DFT results

When CuBS2 [I-42d] is calculated with DFT (PBEsol), the unit-cell parameter a is 4.946 Å, the unit cell dimension c is 9.012 Å, the density is 4.172 g/cc, the ⟨d_NN⟩ is 2.014 Å, the shortest S–X distance (X in the first shell) is 1.938 Å and the maximum first-shell bond length around sulfur is 1.938 Å. As measured, it has a = 5.044, c = 8.947 Å (powder X-ray diffraction). When TiMo2ReS8 [Imm2] is calculated with GFN1-xTB (tight binding) (remark: doubtful: it relaxed to a cell whose proportions differ from the given one's by over 8%; without LO-TO splitting), the ω_max(Γ) is 406 cm-1. When the lanthanum potassium oxide LaKO2 [P63/mmc] is calculated with WC, the computed electronic band gap is 1.3 eV. We ran GLLB-SC on InAlPAs [Pmm2] (-4.5% biaxial (001) strain at constant perpendicular cell length) and found that its computed minimum direct band gap is 2.296 eV.